CoAlO3 [R-3] by r²SCAN+rVV10 → computed energy band gap 2.2 eV
B20 nickel monosilicide, uniaxial strain ε = -2.4% along [111] by PBEsol+DMFT → computed energy band gap 0.0 eV; vs experiment: unstrained NiSi (Pnma): band gap 0 eV (a metal, no gap)
Ba4ZnCdAs4 [Cm] by HSE → computed energy band gap 1.1 eV
BaBeGeO4 [Cm], on the lattice of BaBeSiO4 by GGA-PBEsol → computed energy band gap 4.2 eV
Cd6SeTe5 [P-4m2], on the lattice of Hg6SeTe5 by r²SCAN → computed energy band gap 1.0 eV
YSc$_{2}$InN (yttrium scandium indium nitride) [P4/mmm] by BEEF-vdW → computed energy band gap 0.0 eV
HfTiNbGe [P4mm], on the lattice of HfTiNbSn by r²SCAN+SOC → computed energy band gap 0.0 eV
Ba4As2HBr [R-3m], +3% biaxial strain in the (0001) plane, other dimensions held by HSE → computed energy band gap 2.1 eV
Zn4Se3Te [Cm] by DD-RSH-CAM → computed energy band gap 2.3 eV
theta-alumina by HSE → computed energy band gap 6.6 eV; vs experiment: band gap 7.4 eV (θ)
Pt$_{4}$Sb (platinum antimonide) [I4/m] by HSE → computed energy band gap 0.0 eV
ordered NbAs$_{0.125}$P$_{0.875}$ [Cmm2], at a pressure of 12 GPa by r²SCAN+rVV10 → computed energy band gap 0.0 eV
LuZr$_{4}$ intermetallic [I4/m] by r²SCAN+SOC → computed energy band gap 0.0 eV
SrIrGe2 [R-3m] by BEEF-vdW → computed energy band gap 0.0 eV
K3Sc3TeSe5 [Cm] by TM → computed energy band gap 1.3 eV
germanium ditelluride [I4/mmm] by LDA → computed energy band gap 0.0 eV; vs experiment: GeTe2 (phase not stated): optical gap 0.82 eV (film, annealed at 100 °C, partly crystallised, Tauc plot)
Al$_{2}$In$_{2}$PSb$_{3}$ [Pmm2] by PBE0 → computed energy band gap 1.6 eV
Nb2Si3C5 [R3m] by HSE → computed energy band gap 0.0 eV
AlZnPSe [R3m] by HSE → computed energy band gap 2.9 eV
CaNiSi$_{2}$ (calcium nickel silicide) [R3m] by HSE → computed energy band gap 0.0 eV
ordered Ba$_{0.8}$Ca$_{0.2}$Se [R$\bar{3}$m], constrained to the Ba$_{4}$CaTe$_{5}$ lattice by HSE → computed energy band gap 3.0 eV
SrAu$_{2}$As$_{2}$ (strontium gold arsenide) [I4/mmm], constrained to the SrPd$_{2}$As$_{2}$ lattice by r²SCAN → computed energy band gap 0.0 eV
ordered Sc$_{0.5}$Al$_{0.5}$N [R$\bar{3}$m], -2.4% [11$\bar{2}$0] uniaxial strain, lateral dimensions fixed by r²SCANh → computed energy band gap 1.8 eV
ilmenite-type magnesium metagermanate, ε$_{biax}$ = +3% in the (10$\bar{1}$0) plane by r²SCAN → computed energy band gap 4.4 eV; vs experiment: unstrained MgGeO3 (Pbca): optical gap 5.68 eV (polycrystal, 295 K, diffuse reflectance)
Ge$_{9}$Si$_{5}$ [R3m] by HSE → computed energy band gap 1.0 eV
wolframite-type gallium tantalate, ε$_{biax}$ = -1.2% in the (001) plane by HSE → computed energy band gap 5.2 eV; vs experiment: unstrained GaTaO4 (P2/c): band gap 4.61 eV (powder, diffuse reflectance)
Ba$_{3}$In$_{2}$O$_{6}$ (barium indium oxide) [I4/mmm], uniaxial strain ε = +1% along [110] by HSE → computed energy band gap 2.1 eV; vs experiment: unstrained Ba3In2O6 (tetragonal, I4/mmm): band gap 2.8 eV (powder)
SrMgSe$_{2}$ (strontium magnesium selenide) [R$\bar{3}$m], ε$_{biax}$ = +1% in the (0001) plane by PBEsol0 → computed energy band gap 3.6 eV
LuScTe [P4/nmm] by HSE12 → computed energy band gap 0.0 eV
Zn$_{4}$HgSe$_{2}$Te$_{3}$ [R3m] by HISS → computed energy band gap 1.0 eV
LaPt$_{4}$Al$_{3}$ intermetallic [R$\bar{3}$m] by LDA → computed energy band gap 0.0 eV
MgBaOPo [P6$_{3}$mc], ε$_{biax}$ = +2% in the (0001) plane by HLE17 → computed energy band gap 2.8 eV